Simulation summary

Calculations on ordered Zr0.25Ti0.75O2 (C222) with r2SCAN meta-GGA yield a lattice constant a of 5.426 Å, a lattice constant b of 9.914 Å, a c of 5.435 Å, a crystal density of 4.122 g/cm3 and a mean NN distance of 1.946 Å.
With DFT (PBE), we obtain for Cu6GaBi (P-6m2) (biaxial ε_∥ = -1%, (0001) plane) a lattice constant a of 5.617 Å, a c of 4.258 Å, a crystal density of 9.419 g/cm3, a mean NN distance of 2.602 Å, a d_min(Bi–first shell) of 2.792 Å and a longest Bi bond length in the first coordination shell of 2.809 Å.
With DFT (PBE), we obtain for Ti3P2S3 (P-62m) a lattice constant a of 6.793 Å, a c of 3.391 Å, a crystal density of 3.697 g/cm3, a mean NN distance of 2.443 Å, a d_min(P–first shell) of 2.684 Å and a longest P bond length in the first coordination shell of 2.684 Å.
Calculations on CdSnS3 (R3m) (-1.5% uniaxial strain along [1-100]) with PBE+D3(BJ) yield a lattice constant a of 3.807 Å, a c of 25.46 Å, a crystal density of 5.048 g/cm3, a mean NN distance of 2.554 Å, a d_min(S–first shell) of 2.456 Å and a longest S bond length in the first coordination shell of 3.096 Å.
With DFT (PBE), we obtain for SiCO4 (C2221) (at 10 GPa) a lattice constant a of 6.084 Å, a lattice constant b of 6.092 Å, a c of 5.971 Å, a crystal density of 3.124 g/cm3, a mean NN distance of 1.426 Å and a d_min(C–first shell) of 1.383 Å.
Calculations on RuMn3O8 (Pm) with DFT (PBE) (remark: not the ground state; doubtful) yield a lattice constant a of 4.741 Å, a lattice constant b of 2.902 Å, a c of 9.343 Å, a crystal density of 5.088 g/cm3, a mean NN distance of 1.909 Å and a conventional unit cell angle β of 90.13 degrees.
Experimentally, CsF (Fm-3m) has a = 6.008 Å and a density of 4.638 g/cm³. Calculations on NaCl-type CsF with DFT (PBEsol) yield a lattice constant a of 5.957 Å, a crystal density of 4.773 g/cm3, a mean NN distance of 2.979 Å and a min. NN distance for Cs of 2.979 Å.
Calculations on HfZr2TiO8 (Pm) (biaxial ε_∥ = +1.5%, (001) plane) with DFT (PBEsol) yield a lattice constant a of 6.445 Å, a lattice constant b of 4.002 Å, a c of 9.235 Å, a crystal density of 3.742 g/cm3, a mean NN distance of 1.936 Å and a d_min(Ti–first shell) of 1.806 Å.
Calculations on AgCuAl4 (P4/mmm) (at 2.5 GPa) with DFT (PBEsol) yield a lattice constant a of 4.092 Å, a c of 6.055 Å, a crystal density of 4.575 g/cm3, a mean NN distance of 2.501 Å and an average distance from the Ag site to its 10 nearest neighbors of 2.697 Å.
As measured, BaCu2S2 (I4/mmm) has a = 3.91 Å. With DFT (PBEsol), we obtain for β-BaCu2S2 a lattice constant a of 3.840 Å, a c of 12.41 Å, a crystal density of 5.965 g/cm3, a mean NN distance of 2.534 Å, a d_min(S–first shell) of 2.364 Å and a longest S bond length in the first coordination shell of 2.364 Å.
Experimentally, Y8CoIn3 (P63mc) has a = 10.368, c = 7.007 Å (X-ray powder diffraction). Calculations on Y8CoIn3 (P63mc) with DFT (PBE) yield a lattice constant a of 10.39 Å and a c of 7.054 Å.
With DFT (PBE), we obtain for Ru2CoNiSi8 (P4mm) a lattice constant a of 3.796 Å, a c of 11.74 Å, a crystal density of 5.347 g/cm3 and a mean NN distance of 2.371 Å.
With PBE+U, we obtain for BaEu2Ir4Si16 (I4/mmm) a lattice constant a of 6.183 Å and a c of 22.17 Å.
With PBE+D3(BJ), we obtain for ordered W0.5Mo0.5S2 (P-6m2) (biaxial ε_∥ = +2.25%, (0001) plane) a lattice constant a of 3.223 Å, a c of 12.03 Å, a crystal density of 6.263 g/cm3, a mean NN distance of 2.419 Å, a d_min(W–first shell) of 2.422 Å and a longest W bond length in the first coordination shell of 2.422 Å.
Calculations on HfMoNbN3 (Imm2) (at 16 GPa) with DFT (PBEsol) yield a lattice constant a of 3.024 Å, a lattice constant b of 4.310 Å, a c of 9.369 Å, a crystal density of 11.13 g/cm3 and a mean NN distance of 2.122 Å.
With DFT (PBE), we obtain for PtCu3 (P2/m) a lattice constant a of 2.656 Å, a lattice constant b of 4.260 Å, a c of 4.685 Å, a crystal density of 12.16 g/cm3, a mean NN distance of 2.523 Å and a conventional unit cell angle β of 96.18 degrees.